Computed values

1. wurtzite BAs [P63mc]: GGA-PBEsol calculated bandgap energy 1.0 eV [observed: BAs (cubic (zinc blende), F-43m): band gap = 1.82 eV (single crystal, 300 K, UV-visible absorption)]
2. BiInAg2Li4 [R3m], (11-20) surface, film 11.6 angstroms in thickness: r2SCAN+SOC DOS within ~0.2 eV of EF 0.272 states/eV per atom
3. lead tetrafluoride [I4/mmm], 2D slab, 1-layer-thick film: r2SCAN+D3(BJ) cleaving energy 0.4 J/m²
4. Mg4STe3 [P3m1], H_i^{0} center, 32-atom supercell: HSE06@PBE calculated energy separation between the highest filled and lowest empty states 1.223 eV, M_tot per cell 1 μB, maximum local spin moment 0.163 μB